Compound & Symmetry & Method & Computed band gap [eV] & measured \\
\hline
Eu1 Li1 P1 Se4 & Ama2 & AM05 & 0.1 & band gap = 2.0 eV \\